We ran r²SCAN on Mo5Ge3C (#193) and found that its states at the Fermi level is 0.65 per eV per atom.
When V9O22 (P21) is calculated with r²SCAN+U, the electron density of states mass is 13 m_e, the effective density of conduction states at 300 K is 1.2e+21 per cm³, the distance to the next conduction band of its spin is 0.00 eV, the distance to the conduction bottom of the other spin is 0.05 eV, the hole mass is 24 m_e and the hole density of states mass is 9.3 m_e.
We ran r²SCAN+rVV10 on FrYCuS3 (Cmcm) and found that its mean Bader charge (Fr) is 0.83 e, its mean Bader charge (Y) is 2.02 e, its mean Bader charge (Cu) is 0.62 e and its mean Bader charge (S) is -1.15 e.
When Y3SbTe2 (Immm) is calculated with r²SCAN+rVV10, the plasma frequency is 4.70 eV, the rms Fermi velocity is 7.22 ×10⁵ m/s, the resistivity times mean free path is 16.8 ×10⁻¹⁶ Ω m², the lowest plasma frequency is 4.32 eV, the highest plasma frequency is 5.07 eV and the resistivity times mean free path along best axis is 15.2 ×10⁻¹⁶ Ω m².
When Bi3Se3S (#11) is calculated with r²SCAN+rVV10, the field gradient Vzz (S) is 3.87 ×10²¹ V/m², the field gradient's asymmetry (S) is 0.42, the quadrupole coupling size (S) is 6.49 MHz and the highest NQR line (S) is 3.34 MHz.
When RuIr4Ga5 (#123) is calculated with r²SCAN, the elastic constant (C11) is 386 GPa, the elastic constant (C12) is 174 GPa, the elastic constant (C13) is 171 GPa, the elastic constant (C33) is 392 GPa, the elastic constant (C44) is 84.2 GPa and the elastic constant (C66) is 86.6 GPa.
When Sr4Ga(CN2)N3 (#14) is calculated with r²SCAN, the electron mass (at 3° from the normal to the bc plane) is 0.51 m_e, the electron mass (at 3° from c) is 0.61 m_e and the electron mass (along b) is 1.1 m_e.
When AsSeI (P21/c) is calculated with r²SCAN + SOC, the valence spin splitting is 0.00 meV, the valence spin splitting coefficient α is 0.00 eV Å, the conduction spin splitting is 0.00 meV and the conduction spin splitting coefficient α is 0.00 eV Å.
We ran r²SCAN on Zr10RhSb5 (#97) and found that its shear modulus is 55.8 GPa, its Young's modulus is 145 GPa, its Poisson ratio is 0.30, its density is 7.76 g/cm³, its hydrostatic bulk modulus is 122 GPa and its universal anisotropy index is 0.56.
We ran r²SCAN on Ca2Pt2Cu (#15) and found that its interband ε2 (0.5 eV) is 44, its interband ε2 (0.75 eV) is 39, its interband ε2 (1 eV) is 23, its interband ε2 (1.25 eV) is 16, its interband ε2 (1.5 eV) is 15 and its interband ε2 (2 eV) is 14.
We ran r²SCAN on Na3Y2US6 (#12) and found that its nearest neighbours (Y–S) is 2.76 Å, its nearest neighbours (U–S) is 2.82 Å and its nearest neighbours (Na–S) is 2.89 Å.
When VFeNi6 (#123) is calculated with r²SCAN, the bulk modulus is 226 GPa.
When EuCoGe3 (#107) is calculated with r²SCAN, the net magnetic moment is 0.00 μB/atom.
We ran r²SCAN on Ni8Ge2Sb (#12) and found that its plasma frequency is 4.09 eV, its rms Fermi velocity is 3.47 ×10⁵ m/s, its resistivity times mean free path is 11.0 ×10⁻¹⁶ Ω m², its lowest plasma frequency is 3.57 eV, its highest plasma frequency is 4.55 eV and its resistivity times mean free path along best axis is 9.35 ×10⁻¹⁶ Ω m².
We ran HSE on Pd2Si (P4/nmm) and found that its theoretical band gap is 0.00 eV. Experimentally, Pd2Si (P-62m) has a band gap of 0 eV (a metal, no gap).
We ran r²SCAN on MgCo6As2P2 (#38) and found that its bulk modulus is 179 GPa.
We ran r²SCAN on Ca2Pd3Si2 (C2/m) and found that its mean Bader basin volume (Ca) is 14.0 Å³, its mean Bader basin volume (Pd) is 22.5 Å³ and its mean Bader basin volume (Si) is 18.9 Å³.
We ran r²SCAN+rVV10 on Cs4RbKAs2 (P-6m2) and found that its electron mass (in the ab plane) is 0.22 m_e and its electron mass (along c) is 0.21 m_e.
When BiSn5Se7 (#63) is calculated with r²SCAN+rVV10, the nearest neighbours (Sn–Se) is 2.80 Å and the nearest neighbours (Bi–Se) is 2.91 Å.
We ran r²SCAN on Rh5GaB2 (#71) and found that its mean Bader basin volume (Rh) is 14.5 Å³, its mean Bader basin volume (Ga) is 12.4 Å³ and its mean Bader basin volume (B) is 6.3 Å³.
When Pb9(ClO4)2F16 (#148) is calculated with r²SCAN+rVV10, the volume is 16.3 Å³/atom. In the lab, it shows a volume of 16.84 Å³/atom (150 K, diffraction).
We ran HSE on Li2CaMnCl8 (#2) and found that its theoretical band gap is 1.62 eV.
When V2Rh9Zn (P4/mmm) is calculated with r²SCAN, the field gradient Vzz (V) is 0.29 ×10²¹ V/m², the field gradient's asymmetry (V) is 0.00, the quadrupole coupling size (V) is 0.362 MHz, the highest NQR line (V) is 0.078 MHz, the field gradient Vzz (Zn) is 1.41 ×10²¹ V/m² and the field gradient's asymmetry (Zn) is 0.00.
We ran r²SCAN on CaNi (#62) and found that its interband ε2 (3 eV) is 9.7 and its interband ε2 (5 eV) is 2.9.
We ran r²SCAN on La2Rh4Ga3Al (#115) and found that its volume is 18.8 Å³/atom.
We ran r²SCAN on Mg3Rh2Ag2 (#65) and found that its absorption of a small sphere in water (400 to 700 nm) is 24 μm²/μm³ and its absorption of a small sphere in water (700 to 1350 nm) is 4.6 μm²/μm³.
We ran r²SCAN on Mo2CrSi6 (C222) and found that its nearest neighbours (Cr–Si) is 2.49 Å, its nearest neighbours (Si–Si) is 2.49 Å and its nearest neighbours (Mo–Si) is 2.53 Å.
When C8H18Cu3N12O6S2 (#2) is calculated with r²SCAN+rVV10, the energy above hull is 371 meV/atom, the cohesive energy is 4.17 eV/atom and the density is 1.99 g/cm³.
We ran r²SCAN + SOC on Na5TlO4 (#61) and found that its r2SCAN gap with the coupling is 1.61 eV.
We ran r²SCAN+rVV10 on Ba2IrIn (#8) and found that its log moment slope with log volume is -8.21 and its hydrostatic bulk modulus is 10.1 GPa.
We ran r²SCAN+rVV10 on K4Y3USe8 (#166) and found that its electron density of states mass is 0.75 m_e, its effective density of conduction states at 300 K is 1.6e+19 per cm³, its distance to the next conduction band of its spin is 0.00 eV, its distance to the conduction bottom of the other spin is 0.13 eV, its hole mass is 1.7 m_e and its hole density of states mass is 2.3 m_e.
When BaPdCuAl (R3m) is calculated with r²SCAN, the plasma frequency is 5.17 eV, the rms Fermi velocity is 6.10 ×10⁵ m/s, the resistivity times mean free path is 13.0 ×10⁻¹⁶ Ω m², the lowest plasma frequency is 2.28 eV, the highest plasma frequency is 6.13 eV and the resistivity times mean free path along best axis is 9.72 ×10⁻¹⁶ Ω m².